| crystal | space group | case | method | remark | result | experiment |
|---|---|---|---|---|---|---|
| trigonal V$_5$Ba$_5$O$_{14}$ | #164 | P replacing vanadium ($\mathrm{P_{V}}$) (site 2 of 3), 1 in 5 | PBEsol | - | density of states N(E) averaged over approximately E$_F$ ± 0.4 eV 0.244 states/eV per atom; spin polarization near the Fermi level 53.30 %; net spin magnetic moment per cell 2.998 μB; highest spin moment of any atom 1.044 μB | - |
| Ga5P4As | I-4m2 | - | AM05 | - | theoretical band-gap energy 1.48 eV | GaP0.8As0.2 (alloy, F-43m): band gap = 2.06 eV (polycrystal, indirect, photovoltaic and luminescence) |
| monoclinic Zn$_3$Cd$_3$S$_4$Se$_2$ | #5 | - | PET-OMAD-S (machine-learned potential) | - | V/N 22.9 Å^3/atom | - |
| cubic AlCuIrNb | #216 | - | r²SCAN | - | a-axis lattice constant 6.161 Å; mass per unit volume 10.67 g/cm^3; avg. NN distance r$_{NN}$ 2.668 Å; minimum nearest-neighbour distance 2.668 Å | - |
| monoclinic Sc$_2$Sr$_2$O$_5$ | #12 | - | r²SCAN | - | effective mass of electrons 0.91 m_e | - |
| cubic RuO$_2$ | #205 | C replacing O ($\mathrm{C_{O}}$), 1 in 16 | WC | - | density of states N(E) averaged over approximately E$_F$ ± 0.4 eV 0.554 states/eV per atom | - |
| monoclinic Li$_3$SbNi$_2$O$_6$ | #12 | - | r²SCAN | - | highest spin moment of any atom 1.660 μB | ordered moment = 1.62 μB (for Ni, low-temperature neutron powder diffraction) |
| rhombohedral SrS$_2$O$_6$ | #146 | - | TASK | doubtful | hole eff. mass (directional harmonic avg.) 2.839 m_e | - |
| monoclinic YLiI$_4$ | #10 | isolated sheet, 1 layer | LDA | - | VBM depth below vacuum 6.40 eV | - |
| Mn3Co5Ni2 | P4/mmm | (110) surface, 5.2 Å film | LDA | not the ground state | net magnetization 1.99 μ_B/atom | - |
| tetragonal In$_4$Ti$_2$Ca | #139 | - | r²SCAN+SOC | - | E$_f$ -0.35 eV atom⁻¹ | - |
| BaMgIn3 | I-4m2 | - | MS0 | - | V/N 29.2 Å^3/atom | - |
| TiSiGe | Fdd2 | (010) surface, 4.3 Å film | PET-OMat-S (machine-learned potential) | - | surface formation energy 1.39 J m-2 | - |
| Mg2SeTe | R-3m | (10-10) surface, 10.4 Å film | HSE06 | - | theoretical band-gap energy 1.02 eV | - |
| triclinic Ni$_4$Nb$_5$P$_4$ | #2 | Sb replacing P ($\mathrm{Sb_{P}}$), 1 in 8 | r²SCAN-L | - | density of states N(E) averaged over approximately E$_F$ ± 0.4 eV 0.511 states/eV per atom | - |
| trigonal Au$_2$TlKTe$_2$ | #164 | neutral K interstitial ($\mathrm{K_{i}}$), 24-atom cell, from the pure elements | mBEEF | doubtful: it includes the strain energy of another functional's geometry | defect formation enthalpy ΔH$_f$ 0.53 eV | - |